monoclinic KFeSSe (Cc), (001)-plane biaxial strain: +3.6% by WC (remark: not the ground state) => magnetic moment per atom 0.67 μB per atom
Gd2Pd3Si5 (Ibam) by PBE+U => V/N 17.3 A^3/atom
monoclinic W₂MoS₆ (Cm), (001)-plane biaxial strain: +2.4% by GFN1-xTB (tight binding) => V/N 17.7 A^3/atom
TiSnS₄, 2D sheet by DFT (LDA) => lattice parameter a 3.453 Å, b-axis length 6.160 Å, ⟨d_NN⟩ 2.439 Å, separation of the outermost nuclei along the surface normal 2.890 Å
CuInPCl (P2/m), at 3 GPa by DFT-PBEsol => mean density of states in a window of roughly ±0.4 eV centred on E_F 0.281 states/eV per atom
tetragonal CoSi₂ (I4/mmm) by DFT-PBE => E_form -0.10 eV atom⁻¹ [measured: CoSi2 (Fm-3m): formation enthalpy = -102.9 kJ/mol]
monoclinic Zr₃SiO₈ (C2/m) by DFT-PBEsol => theoretical density 5.223 g cm⁻³, ⟨d_NN⟩ 1.917 Å, lattice parameter a 9.216 Å, b-axis length 6.257 Å, c-axis length 4.740 Å, β angle of the conventional unit cell 90.28 degrees
LuYO3 (P3m1) by revPBE => electron effective mass m* 0.48 m_e
cubic CoHf₂ (Fm-3m) by SevenNet-0 (machine-learned potential) => V/N 19.7 A^3/atom
rhombohedral GeBiSbSe₄ (R3m) by rVV10 (remark: without LO-TO splitting) => highest optical phonon frequency at Γ 194 cm^-1
orthorhombic SrYCoO₄ (Cmcm), Amm2-ordered, unlike-pair fraction 78% by PW91 (remark: doubtful: it includes the strain energy of another functional's geometry) => E_form -2.50 eV atom⁻¹
rhombohedral HgRuPBi (R3m) by DFT-PBE => mean density of states in a window of roughly ±0.2 eV centred on E_F 0.605 states/eV per atom, average Fermi velocity 4.791 10⁵ m/s
hexagonal LaGa₂ (P6/mmm), (0001)-plane biaxial strain: +0.75% by PET-OMat-S (machine-learned potential) => V/N 24.4 A^3/atom [measured: unstrained LaGa2 (P6/mmm): volume = 23.79 Å³/atom (diffraction)]
monoclinic Al₃PAsSb (Cm) by DFT-PBE => mean bond length between the Al site and its 4 nearest neighbours 2.525 Å
tetragonal ordered Sn₀.₁Si₀.₄Ge₀.₅ (I-4m2) by DFT-PBE => lattice parameter a 4.041 Å, c-axis length 28.62 Å, theoretical density 4.222 g cm⁻³, ⟨d_NN⟩ 2.458 Å, min. Ge–1NN distance 2.435 Å, maximum distance from Ge to its first-shell neighbors 2.616 Å
AlGa₅Se₆, 2D sheet, +1.5% equibiaxial in-plane strain by DFT-PBE => ⟨d_NN⟩ 2.486 Å, separation of the outermost nuclei along the surface normal 4.796 Å, min. Ga–1NN distance 2.482 Å, maximum distance from Ga to its first-shell neighbors 2.539 Å
orthorhombic PbSiGe₂ (Pmm2), uniaxial [100] strain of +4.5% by DFT-PBE => maximum distance from Pb to its first-shell neighbors 2.744 Å, mean transverse strain ε_trans -1.095 %
zinc-blende BN, pressure: 1.5 GPa by r2SCAN+D3(BJ) => calculated smallest direct gap 9.641 eV [measured: BN (hexagonal layered, P63/mmc): smallest direct gap = 6.36 eV (film, 300 K, photocurrent excitation spectroscopy)]
orthorhombic ordered W₀.₂₅Mo₀.₇₅Te₂ (Imm2), +2.4% strain along the [010] axis, no transverse cell relaxation by rev-vdW-DF2 => calculated energy band gap 0.80 eV
trigonal ordered HfS₁.₅Se₀.₅ (P3m1), (0001)-plane biaxial strain: -1.5% by PBE+D3(BJ) => V/N 21.7 A^3/atom
orthorhombic TiO₂ (C222₁) by DFT-PBEsol (remark: doubtful: it includes the strain energy of another functional's geometry) => E_form -3.05 eV atom⁻¹ [measured: TiO2 (phase not stated): formation enthalpy = -944.7 kJ/mol (298 K)]
NaTl-type LiCd (Fd-3m) by DFT (LDA) => E_form -0.30 eV atom⁻¹
rhombohedral CdHgSTe (R3m), (0001)-plane biaxial strain: -1.5% by Stillinger-Weber (force field) (remark: without LO-TO splitting) => highest optical phonon frequency at Γ 336 cm^-1
Ti2CSi (Pmm2) by DFT-PBEsol => V/N 13.3 A^3/atom